Benchmark for KCuUS3 (Cmcm)

### Volume
| source | value | notes |
|---|---|---|
| CHGNet 0.3.0 (machine-learned potential) | 23.69 Å³/atom | calculated |
| LDA | 21.58 Å³/atom | calculated |
| r2SCAN | 23.9 Å³/atom | calculated |
| PBEsol | 22.64 Å³/atom | calculated |
| measured | 23.66 Å³/atom | 293 K, diffraction |